| Compound | Space group | Case | Functional | Remark | Result | measured |
|---|---|---|---|---|---|---|
| trigonal F6 Sr1 V1 Zn1(11-20) slab | P312, trigonal | 8.1 Å thick | DFT-HSE06 | - | EA 2.30 eV | - |
| CrRu2 | C2/m | (100) surface, 9.3 Å film | DFT-HSE06 | - | density of states N(E) averaged over approximately EF ± 0.2 eV 0.756 states/eV per atom | - |
| triclinic Fe6 Nb6 O23 S1 | P1, triclinic | - | PBEsol+U | not the ground state | max. atomic spin moment ms 4.395 μ_B | - |
| tetragonal Al1 Au1 Cu2 S4 | I-42m, tetragonal | cadmium dopant on an aluminum site (Cd(Al)), sublattice concentration 1/4 | DFT-HSE06 | - | substitutional energy 2.55 eV | - |
| monoclinic S4 Se2 Sn2 Ta1 | Cm, monoclinic | 2D sheet, 1 layer thick | MS-PBEl | - | work function 5.39 eV | - |
| monoclinic C3 La5 Se3 Y1 | Cm, monoclinic | - | HSEsol | - | computed band gap 0.65 eV | - |
| Pt1 Ta1 | - | thin (110)-oriented layer, thickness ≈ 9 Å, indexed as {11-22} in the underlying hexagonal cell, Ni substituted for the outermost Pt | DFT-PBEsol | - | density of states N(E) averaged over approximately EF ± 0.2 eV 0.841 states/eV per atom | - |
| chalcopyrite silver gallium sulfide | I-42d, tetragonal | lead dopant on a gallium site (Pb(Ga)), sublattice concentration 1/16 | DFT (LDA) | doubtful: the moment doesn't fit the electron count, so bands are partly filled on this k-mesh | net magnetic moment of the simulation cell (spin only) 0.748 μ_B; max. atomic spin moment ms 0.136 μ_B | - |
| tetragonal Bi1 O2 Sc2 | I4/mmm, tetragonal | - | DFT-HSE06 | - | density of states N(E) averaged over approximately EF ± 0.2 eV 0.099 states/eV per atom | - |
| monoclinic Al1 Na1 Se2 | C2/m, monoclinic | - | DFT-HSE06 | - | smallest interatomic separation 2.378 angstrom | - |
| MgAg5Zn | P4/mmm | neutral Mg interstitial, 28-atom cell | DFT (LDA) | - | density of states N(E) averaged over approximately EF ± 0.4 eV 0.300 states/eV per atom | - |
| RuAsSe | P21/c | - | DFT-PBEsol | - | volume per atom 17.3 Å³ per atom | - |
| TaWGe | P31m | V substituting for Ta, 1 in 9 | GAM | doubtful: it includes the strain energy of another functional's geometry | substitutional energy 0.68 eV | - |
| monoclinic lutetium orthovanadate | C2/c, monoclinic | tin dopant on a lutetium site (Sn(Lu)), sublattice concentration 1/4 | DFT-r2SCAN | - | substitutional energy 7.31 eV | - |
| In2AlGa5B2P10 | Cm | - | DFT-PBEsol | - | mean bond length at the Ga site for 4-fold coordination 2.335 angstrom; mean bond length at the Al site for 4-fold coordination 2.344 angstrom | - |
| VMo6 | R-3m | (10-11) surface, 11.2 Å film | DFT-r2SCAN | - | mean NN distance 2.581 angstrom; slab thickness d between the centres of the outermost atoms 10.20 angstrom; smallest interatomic separation 2.438 angstrom | - |
| trigonal Mo2 S8 Ti1 W1 | P3m1, trigonal | niobium dopant on a molybdenum site (Nb(Mo)) (site 1 of 2), sublattice concentration 1/6 | HSE06+D3(BJ) | - | density of states N(E) averaged over approximately EF ± 0.4 eV 0.126 states/eV per atom | - |
| monoclinic As5 Ga2 In4 P1 | C2, monoclinic | neutral phosphorus-on-indium antisite (P(In)) (next to 3 As and 1 P), supercell size: 36 atoms | DFT-r2SCAN | - | mean outward relaxation of the nearest neighbours around the defect -0.091 angstrom; maximum host-atom displacement 0.216 angstrom | - |
| tetragonal Cu4 Pd1 Zn5 | P4/mmm, tetragonal | - | DFT-HSE06 | - | computed band gap 0.00 eV | - |
| Sc5CoAg4 | P4/mmm | (110) surface, 6.9 Å film | DFT (LDA) | - | density of states N(E) averaged over approximately EF ± 0.2 eV 1.031 states/eV per atom; max. atomic spin moment ms 0.004 μ_B | - |
| wurtzite manganese selenide(10-10) slab | - | 3.6 Å thick | r2SCAN+SOC | not the ground state | computed band gap 1.15 eV | MnSe (P63mc): band gap = 3.5 eV (nanostructure, optical gap) |
| tetragonal As1 Fe1 K1(100) slab | P4/nmm, tetragonal | 5.8 Å thick | DFT-PBEsol | - | computed band gap 0.00 eV | - |
| TaW3S4Se4 | Pmm2 | - | DFT (LDA) | - | density of states N(E) averaged over approximately EF ± 0.4 eV 0.290 states/eV per atom | - |
| Sr3BeN2O | P4/mmm | - | DFT-PBEsol | - | lowest zone-center optical phonon frequency (negative if imaginary) 80.43 cm-1 | - |
| rhombohedral Ge1 S3 Se3 Y8 | R-3m, rhombohedral | neutral sulfur self-interstitial (S(i)), supercell size: 30 atoms | DFT-r2SCAN | - | density of states N(E) averaged over approximately EF ± 0.4 eV 0.379 states/eV per atom | - |
| tetragonal As1 Ga1 In2 P2 | I-4m2, tetragonal | magnesium dopant on a gallium site (Mg(Ga)), sublattice concentration 1/5 | DFT-r2SCAN | - | unit-cell edge length a 4.133 angstrom; c-axis length 17.52 angstrom; mean dopant–neighbour distance over the 4 closest atoms 2.557 angstrom; volume change per atom 1.087 % | - |
| tetragonal Cu2 Ir1 Mg1 | P4/mmm, tetragonal | - | DFT-PBEsol | - | density of states N(E) averaged over approximately EF ± 0.4 eV 0.491 states/eV per atom | - |
| rhombohedral Au4 Cs1 Rb3(11-20) slab | R-3m, rhombohedral | 11.5 Å thick | DFT-HSE06 | - | EA 2.36 eV | - |
| tetragonal Co3 Hf2 Zr1(110) slab | P4/mmm, tetragonal | 8.8 Å thick | DFT-r2SCAN | doubtful | work function 4.02 eV | - |
| MgHf4Zr5 | P4/mmm | (101) surface, 9.3 Å film | DFT-HSE06 | doubtful: it includes the strain energy of another functional's geometry | surface energy σ 1.76 J m-2 | - |
| NiV2O6 | Amm2 | (010) surface, 5.3 Å film | HSEsol | - | ionization potential 8.90 eV | - |
| CrMn2Ga | P4/mmm | - | DFT-PBEsol | doubtful; without LO-TO splitting | highest Γ-point phonon frequency 283 cm-1 | - |